Computed values

CaZnIn in C2/m, #12
functional: PET-MAD-S 1.6 (machine-learned potential)
volume per atom: 23.7 Å3/atom

TaPd2 in Immm, #71
functional: SevenNet-l3i5 (machine-learned potential)
volume per atom: 16.0 Å3/atom
experiment: volume = 15.36 Å³/atom (diffraction)